Simulation summary

Pt6Si2Ge in P-6 by rSCAN (remark: doubtful: it includes the strain energy of another functional's geometry) → heat of formation -0.5 eV atom⁻¹
GaAl3O6 in R3 by HSE06+D3(BJ) → calculated largest gap near E$_{F}$ 6.714 eV, calculated ε(lowest unoccupied) − ε(highest occupied) 6.714 eV [experimental value: GaAl3O6 (alloy, R-3c): band gap 7.88 eV (film, XPS energy-loss onset)]